DFT results

formula & symmetry & system & expt. & theory & remark & net spin moment [μB/atom] \\
\hline
Mn2SbBi & R-3m & on the lattice of Sc2SbBi & - & LDA & - & 2.0 \\
HfCrCN & Fdd2 & - & - & PBEsol & doubtful: it relaxed to a cell whose proportions differ from the given one's by over 8% & 0.6 \\
NbTi$_{2}$CrN$_{4}$ & I$\bar{4}$m2 & - & - & PBEsol & - & 0.3 \\
MnGaCu$_{2}$Se$_{4}$ & Fmm2 & - & - & r²SCAN & - & 0.5 \\
SbNiF$_{6}$ & R$\bar{3}$ & at 6 GPa & - & HSE12s & - & 0.1 \\
MnNa$_{2}$F$_{6}$ & P$\bar{3}$1m & spins ferromagnetic & - & LDA & - & 0.3 \\
Mn$_{2}$Hf$_{2}$N & Cmmm & - & - & optB86b-vdW & - & 0.8 \\
Mn$_{2}$MgCl$_{6}$ & C2/m & - & - & r2SCAN+rVV10 & not the ground state & 1.1 \\
FeRuMg$_{2}$O$_{6}$ & R3 & R3 order with 77% unlike pairs & - & MGGAC & doubtful & 0.6 \\
CoCdOS & P4/nmm & - & - & BLYP & - & 0.6 \\
W$_{2}$NiLa$_{2}$Sr$_{2}$O$_{12}$ & R$\bar{3}$m & at 10 GPa & W2NiLa2Sr2O12 (R-3) at ambient pressure: saturation moment per atom 0.1016 μB (powder, 2 K, SQUID saturation magnetization) & HSE06 & - & 0.1 \\
MoFe2Pt3 & P4/mmm & -2.4% biaxial strain in the (001) plane, other dimensions held & - & PBEsol & - & 1.0 \\
spinel nickel germanate & - & - & - & r²SCAN & - & 0.6 \\
IrAlO4 & Pmmm & Pmmm order with 0% unlike pairs & - & PBEsol & - & 0.0 \\
CdNi$_{3}$ & I4/mmm & spins ferromagnetic & - & r²SCAN & - & 0.3 \\
diiron phosphide (Fe$_{2}$P) & I4/mcm & - & Fe2P (P-62m): saturation moment per atom 0.98 μB (single crystal, 4.2 K, magnetization along the principal axes) & PBEsol & - & 0.9 \\
AgNiCo$_{3}$Nb & Cm & Cm order with 42% unlike pairs & - & r²SCAN & doubtful & 0.8 \\
HfMnF$_{6}$ & Fm$\bar{3}$m & spins parallel & - & LDA+U & - & 0.6 \\
Pt$_{2}$SnVS$_{8}$ & P3m1 & - & - & r2SCAN+D3(BJ) & - & 0.1 \\
uranium diantimonide (USb$_{2}$) & Pnma & - & - & v2-sregTM & - & 0.7 \\
VW3Se6Te2 & P-6m2 & - & - & LDA & - & 0.1 \\
Pt$_{2}$Cr & Cmcm & - & - & PBEsol & - & 0.8 \\
lithium manganese orthosilicate (Li$_{2}$MnSiO$_{4}$) & Pmn2$_{1}$ & - & - & PBE+U & - & 0.0 \\
ThCr2Si2-type SmCo2P2 & - & uniaxial [001] strain of +0.8% & - & PBEsol & - & 1.4 \\
GaRuMn$_{2}$ & P4/mmm & at 4 GPa & GaRuMn2 (C1b, F-43m): saturation moment per atom 0.1 μB (cubic film) & PBEsol & - & 0.0 \\
FeNiAs & P-62m & spins 120° order & - & PBEsol & - & 0.0 \\
NiPdPt$_{2}$Co$_{2}$ & P4mm & -0.75% biaxial strain in the (001) plane & - & PBEsol & - & 0.9 \\
Cu$_{5}$PtCo & Cm & +2% biaxial strain in the (001) plane, other dimensions held & - & PBEsol & - & 0.3 \\
CoFe$_{4}$ & C2/m & - & - & r²SCAN & - & 2.4 \\
MoPt$_{2}$S$_{6}$ & C2/m & - & - & r2SCAN-L & - & 0.2 \\
inverse Heusler AlCoMn$_{2}$ & - & - & saturation moment per atom 0.5 μB (inverse Heusler) & LDA & doubtful & 0.5 \\
TiCsI$_{3}$ & P6$_{3}$/mmc & +2% biaxial strain in the (10-10) plane, other dimensions held & - & LDA & - & 0.3 \\